Computed values

PBE0 predicts that full-Heusler Ru$_{2}$SiTi has a theoretical minimum direct band gap of 1.88 eV.
revTPSS predicts that PbCl2-type ThS2 [Pnma] has a theoretical minimum direct band gap of 0.87 eV.
When ZnGeN2 (Pna21) is measured, the band gap is 3.4 eV (beta-NaFeO2-type orthorhombic, powder, UV-vis diffuse reflectance). r2SCAN+D4 predicts that orthorhombic ZnGeN2 [Pna21] has a theoretical minimum direct band gap of 2.35 eV.
evGW0 gives Li2WO3(TeO3) [P21/c] (on the r2SCAN structure) a theoretical minimum direct band gap of 6.08 eV.
HISS predicts that marcasite FeTe2 [Pnnm] (on the r2SCAN structure) has a theoretical minimum direct band gap of 1.80 eV.
DFT-PBEsol gives rubidium hexafluorozirconate [P-3m1] a theoretical minimum direct band gap of 7.00 eV.
G0W0 from r2SCAN predicts that zinc phosphorus trisulfide [C2/m] (on the r2SCAN+rVV10 structure) has a theoretical minimum direct band gap of 3.93 eV.
r2SCAN0 gives chromium(III) fluoride [R-3c] a theoretical minimum direct band gap of 7.01 eV.
RPBE gives potassium hydroxide [P2$_{1}$/c] a theoretical minimum direct band gap of 2.64 eV.
Experiment gives PbBiO2Cl (Cmcm) an optical gap of 2.45 eV (at an unstated temperature, by diffuse reflectance, on a powder). QSGW with the vertex gives PbBiO2Cl [Cmcm] (on the r2SCAN structure) a theoretical minimum direct band gap of 4.11 eV.
Experiment gives Cs2HgS8Sn3 (P212121) a band gap of 2.72 eV (orthorhombic). HSE06 with spin-orbit coupling gives Cs$_{2}$HgS$_{8}$Sn$_{3}$ [P2$_{1}$2$_{1}$2$_{1}$] (on the r2SCAN+rVV10 structure) a theoretical minimum direct band gap of 2.59 eV.
When CoBr2 (P-3m1) is measured, the band gap is 3.0 eV (film, 1 layer, scanning tunnelling spectroscopy). PBEsol-1/2 predicts that cobalt bromide [P-3m1] (on the r2SCAN+U+rVV10 structure) has a theoretical minimum direct band gap of 0.38 eV.
Measurements on Ag2WO4 (Pnn2) find an optical gap of 3.22 eV (at an unstated temperature, on a commercial sample). PBE0 predicts that silver(I) tungstate [Pnn2] has a theoretical minimum direct band gap of 4.08 eV.
Experimentally, Bi2Hg3S2Cl8 (C2/m) has a band gap of 3.26 eV (optical measurement). PBE0 predicts that Bi2Hg3S2Cl8 [C2/m] has a theoretical minimum direct band gap of 4.63 eV.
LC-ωPBE gives cubic silver orthophosphate (on the r2SCAN structure) a theoretical minimum direct band gap of 7.48 eV.
Experiment gives BaGa4Se7 (Pc) a band gap of 2.64 eV. HSE06 with spin-orbit coupling predicts that BGSe [Pc] (on the r2SCAN+rVV10 structure) has a theoretical minimum direct band gap of 2.51 eV.
HSE06+D3 gives antifluorite lithium oxide a theoretical minimum direct band gap of 7.82 eV.
vdW-DF-cx predicts that IrAs3 [Im-3] has a theoretical minimum direct band gap of 0.13 eV.
r2SCANh gives Heusler Ru2TiSn [Fm-3m] a theoretical minimum direct band gap of 0.68 eV.
HSE06 with spin-orbit coupling gives argyrodite-type Ag$_{7}$AsS$_{6}$ (on the r2SCAN structure) a theoretical minimum direct band gap of 1.45 eV.
Experimentally, ZrO2 (monoclinic, P21/c) has a smallest direct gap of 5.3 eV (electron energy loss spectroscopy). r2SCANh gives cubic zirconium dioxide a theoretical minimum direct band gap of 5.18 eV.
B3LYP gives rubidium tetrachlorocuprate [Cmce] a theoretical minimum direct band gap of 3.21 eV.
Experiment gives CaTa4O11 (P6322) a band gap of 4.4 eV (powder). HSE06, corrected for spin-orbit coupling predicts that CaTa4O11 [P6322] has a theoretical minimum direct band gap of 5.11 eV.
r2SCAN0 predicts that BaFe12O19 [P63/mmc] has a theoretical minimum direct band gap of 4.53 eV.